DFT (PBE) gives L10 NiFe (space group #123) a theoretical band gap of 0.00 eV.

DFT (PBE) predicts that VTaK2O6 (space group #123) (remark: doubtful: the gap is so narrow that the bands may be crossed or inverted) has a theoretical band gap of 0.10 eV.

DFT (PBEsol) predicts that In2AlSc5N8 (space group #3) (under biaxial strain of -2.25% in the (001) plane) has a theoretical band gap of 1.19 eV.

As measured, Al2GaN3 (alloy, P63mc) has a band gap of 4.87 eV (film, optical transmittance and reflectance). PBEsol+D3(BJ) gives Al2GaN3 (space group #71) a theoretical band gap of 2.67 eV.

SCAN gives Ti2CN (space group R-3m) (on the lattice of Zr2CN) a theoretical band gap of 0.00 eV.

DFT (PBEsol) gives Ga4Al2SbPAs4 (space group C2) a theoretical band gap of 0.57 eV.

Experiment gives Si0.5Ge0.5 (alloy, amorphous) an optical gap of 1.43 eV (film, hydrogenated a-Si,Ge:H, about 50 at.% Ge, magnetron sputtered, Tauc plot). DFT (PBEsol) predicts that zinc-blende Si0.5Ge0.5 has a theoretical band gap of 0.51 eV.

hybrid DFT (HSE06) predicts that Y2ScAlO6 (space group P-6m2) has a theoretical band gap of 4.90 eV.

Experimentally, MgTe (P63mc) has a band gap of 3.49 eV (β, wurtzite, direct). DFT (PBEsol) gives wurtzite MgTe a theoretical band gap of 2.39 eV.

Measurements on GeO2 (P42/mnm) find a band gap of 4.68 eV (rutile). HSE06@PBE gives argutite (GeO2) a theoretical band gap of 3.31 eV.

DFT (PBEsol) predicts that SnGeBi2Te5 (space group #1) (56% unlike-species pairs, P1 ordering) (remark: doubtful: the k-points may have missed a band edge, or a crossing of bands) has a theoretical band gap of 0.23 eV.

When GaTe0.5Se0.5 (alloy, monoclinic, C2/m) is measured, the band gap is 1.8 eV (nanostructure, photoluminescence). PBE+D3(BJ) gives Ga2TeSe (space group R3m) (at 2 GPa) (remark: doubtful: the gap is so narrow that the bands may be crossed or inverted) a theoretical band gap of 0.12 eV.

DFT (r2SCAN) predicts that ZrHf2O6 (space group #139) (pressurized to 12 GPa) has a theoretical band gap of 4.18 eV.

DFT (PBEsol) predicts that NiTi2 (space group #227) has a theoretical band gap of 0.00 eV.

WC gives ordered Sc0.5Ga0.5N (space group #156) (with the lattice vectors of AlGaN2) a theoretical band gap of 2.94 eV.

HSE06@PBE gives La2YTaO7 (space group Cmmm) (at 2.5 GPa) a theoretical band gap of 4.81 eV.

In experiments on Ga1.5Al0.5O3 (alloy, monoclinic beta, C2/m), the band gap is 5.15 eV (film, XPS energy loss onset). revTPSS predicts that ordered Ga1.5Al0.5O3 (space group #146) has a theoretical band gap of 3.39 eV.

PBE+SOC gives PdTiSi (space group #216) a theoretical band gap of 0.74 eV.

DFT (r2SCAN) predicts that Co2Al5 (space group P63/mmc) (-3% biaxial strain in the (0001) plane) has a theoretical band gap of 0.00 eV.

RPBE gives ordered NiGe0.5Si0.5 (space group #11) (pressurized to 8 GPa) a theoretical band gap of 0.00 eV.

LAK predicts that TiNb2N3 (space group P-3m1) has a theoretical band gap of 0.00 eV.

HSE06@PBE predicts that GaInY2O6 (space group #187) (uniaxial [1-100] strain of +2%) has a theoretical band gap of 3.80 eV.

LAK predicts that In2CuAg (space group #25) (pressurized to 4 GPa) has a theoretical band gap of 0.00 eV.

GW (G₀W₀@LDA) gives Cs2ClBr (space group P4/mmm) (+3.6% biaxial strain in the (001) plane, other dimensions held) a theoretical band gap of 6.79 eV.